Computed values

vdW-DF-cx run on KIF6 [R-3, no. 148] finished: calculated Eg (direct) = 4.07 eV
HSE06 run on B2AsP [Pna21, no. 33] finished: calculated Eg (direct) = 1.82 eV
HSE06 run on antifluorite K2PdCl6 finished: calculated Eg (direct) = 2.23 eV
HSE06 run on PtTeS [P31c] finished: calculated Eg (direct) = 0.72 eV
r2SCAN run on CsBiCo2O6 [R-3, no. 148] finished: calculated Eg (direct) = 1.94 eV
r²SCAN+rVV10 run on InTeBr [P21/c, no. 14] finished: calculated Eg (direct) = 2.08 eV
HSE06 run on NbO2Br [Cmcm, no. 63] finished: calculated Eg (direct) = 2.01 eV
HSE06 run on Cs3OCl [Pnma, no. 62] finished: calculated Eg (direct) = 3.08 eV
HSE06 run on PbThF8 [I-4, no. 82] finished: calculated Eg (direct) = 5.18 eV
r2SCAN run on Cs5GdO4 [Pmmn] finished: calculated Eg (direct) = 2.01 eV
HSE06 run on Eu2PaO4Cl [P4/mmm, no. 123] finished: calculated Eg (direct) = 1.45 eV, calculated density = 7.71 g/cc
HSE06 run on Cs3Pb2F11 [I4/mmm, no. 139] finished: calculated Eg (direct) = 5.27 eV
r2SCAN run on PrPaO4 [P4/mmm, no. 123] (remark: 4f levels left out) finished: calculated Eg (direct) = 2.82 eV
HSE06 run on Cu3PS4 [P-43m, no. 215] finished: calculated Eg (direct) = 1.34 eV
HSE06 run on Ba2GaSbO6 [Fm-3m] finished: calculated Eg (direct) = 2.10 eV
HSE06 run on Cd2BeTe3 [Imm2] finished: calculated Eg (direct) = 2.06 eV
HSE06 run on LaPoI [P21/c, no. 14] finished: calculated Eg (direct) = 2.27 eV
HSE06 run on CsErS2 [R-3m, no. 166] (remark: 4f levels left out) finished: calculated Eg (direct) = 3.69 eV
HSE06+D3 run on skippenite (Bi2TeSe2) [R-3m] finished: calculated Eg (direct) = 1.04 eV, calculated density = 8.08 g/cc, decomposition energy (negative if stable) = 40 meV per atom; vs experimental value: density = 7.94 g/cm³ (skippenite, calculated from X-ray cell); Bi2TeSe2 (alloy, R-3m): band gap = 0.25 eV (ARPES at 10-80 K)
HSE06 run on RbPbSnTe2Cl [Pmn21] finished: calculated Eg (direct) = 1.22 eV, calculated density = 5.46 g/cc, decomposition energy (negative if stable) = 35 meV per atom
HSE06 run on β-Li2TiO3 [C2/c, no. 15] finished: calculated Eg (direct) = 5.05 eV, calculated density = 3.47 g/cc; vs experimental value: density = 3.43 g/cm³
HSE06 run on CsSn2BrCl4 [I4/mcm, no. 140] finished: calculated Eg (direct) = 3.49 eV
HSE06 run on Zn3Be2Te4Se [C2, no. 5] finished: calculated Eg (direct) = 2.91 eV, calculated density = 5.36 g/cc, decomposition energy (negative if stable) = 48 meV per atom
HSE06 run on PbScF7 [Imma, no. 74] finished: calculated Eg (direct) = 5.83 eV
HSE06 run on InVO4-V finished: calculated Eg (direct) = 3.05 eV
r2SCAN run on CdTa(BF4)F6 [P21/c, no. 14] finished: calculated Eg (direct) = 6.74 eV
HSE06 run on TlInCl6 [P312, no. 149] finished: calculated Eg (direct) = 3.66 eV
HSE06 run on Ba2OTe [R-3m, no. 166] finished: calculated Eg (direct) = 2.31 eV; vs experimental value: Ba2OTe (P4/nmm): band gap = 2.93 eV (single crystal, optical absorption edge)
HSE06 run on CdW2O2S5 [C2] finished: calculated Eg (direct) = 2.45 eV
HSE06 run on AgGaGeS4 [I-4] finished: calculated Eg (direct) = 3.30 eV; vs experimental value: AgGaGeS4 (Fdd2): band gap = 2.95 eV
HSE06 run on skutterudite RhAs3 finished: calculated Eg (direct) = 0.10 eV
r2SCAN run on Sr3InP3 [Pnma, no. 62] finished: calculated Eg (direct) = 1.12 eV